AmI2 (P21/c): calculated and measured properties

Density
- calculated, r²SCAN+rVV10: 7.06 g/cm³
- calculated, DFT-PBEsol: 7.425 g/cm³
- expt.: 6.6 g/cm³ (EuI2 type)

Volume
- calculated, DFT-r2SCAN: 41.08 Å³/atom
- calculated, r²SCAN+rVV10: 38.97 Å³/atom
- calculated, DFT-PBEsol: 37.04 Å³/atom
- expt.: 41.68 Å³/atom (diffraction)